## Au$_{2}$ClI$_{3}$K$_{2}$ in Cm, no. 8
DFT-PBEsol results
hole effective mass (harmonic mean over directions): 1.425 m_e
frequency of the highest optical mode at Γ in the computed cell: 318.1 cm-1
enthalpy of mixing ΔH$_{mix}$ from the R-3m end members KAuCl$_{2}$ and KAuI$_{2}$: 6.168 meV/atom

## 3R-tantalum disulfide, (0001) biaxial strain, ε = +1%
r2SCAN+D3(BJ) results
V/N: 19.8 Å³/atom
experiment: unstrained TaS2 (Fmm2): volume 35.06 Å³/atom (diffraction)

## As$_{2}$B$_{3}$Sb in I-4m2, no. 119, (001) biaxial strain, ε = +2%
PBEsol on HSE06 bands + SOC results
electron mobility averaged over all directions at 300 K: 1473 cm² V⁻¹ s⁻¹
average in-plane electron mobility at 300 K (strain plane): 2076 cm² V⁻¹ s⁻¹
electron mobility perpendicular to the strained plane at 300 K: 265.5 cm² V⁻¹ s⁻¹
μ$_{h}$ (300 K, directional average): 3940 cm² V⁻¹ s⁻¹
in-plane averaged hole mobility μ$_{h}$ (strained plane, T = 300 K): 3834 cm² V⁻¹ s⁻¹
μ$_{h}$ (300 K, perpendicular to the strained plane): 4152 cm² V⁻¹ s⁻¹

## InSbTe4 in C2/m
r2SCAN-L results
near-Fermi-level density of states (DOS, window half-width ≈ 0.2 eV): 0.583 states/eV per atom

## NTi$_{2}$Zn MAX phase, under uniaxial strain of +1.2% in the [1-100] direction
DFT (r2SCAN) results
remark: without LO-TO splitting
maximum zone-center phonon frequency (no LO-TO splitting): 615 cm-1

## AgCoInSe$_{3}$ in Cm, no. 8
MACE-MPA-0 (machine-learned potential) results
remark: not the ground state
E$_{f}$: -0.26 eV atom⁻¹

## La2Au3Cu in Pmm2
EV93 results
near-Fermi-level density of states (DOS, window half-width ≈ 0.2 eV): 0.721 states/eV per atom

## HgS$_{3}$TeZn$_{3}$ in Pmm2, no. 25
PET-MAD-S 1.6 (machine-learned potential) results
E$_{f}$: -0.71 eV atom⁻¹

## AgZn$_{5}$ in P-62m, no. 189
OFR2 results
V/N: 14.2 Å³/atom

## Co$_{2}$LaLuSi$_{2}$ in Imma, no. 74, under uniaxial strain of +2.4% in the [100] direction
DFT-PBEsol results
V/N: 17.6 Å³/atom

## AlO$_{4}$W in Cmmm, no. 65, (010) biaxial strain, ε = +3.6%
DFT (r2SCAN) results
distance from Al to its farthest first-shell neighbor: 1.984 Å
ε$_{⊥}$ (normal to the (010) plane): -1.985 %

## IrAg5 in Cmmm
hybrid DFT (HSE06) results
lowest optical phonon frequency at Γ (imaginary shown as negative): 95.07 cm-1

## Cd$_{2}$MgS$_{2}$Se$_{2}$Zn in Pm, no. 6
DFT-PBEsol results
remark: doubtful
static dielectric constant κ: 9.5

## half-Heusler BiCoZr
PET-MAD-S 1.6 (machine-learned potential) results
V/N: 19.6 Å³/atom

## R-niobium pentoxide, +2% uniaxial deformation along [010], cell otherwise fixed
DFT (r2SCAN) results
remark: without LO-TO splitting
maximum zone-center phonon frequency (no LO-TO splitting): 801 cm-1
experiment: unstrained Nb2O5 (N, C2/m): highest zone-centre phonon 995 cm⁻¹ (298 K)

## RuSeZr in F-43m, no. 216
SCAN+rVV10 results
E$_{f}$: -0.76 eV atom⁻¹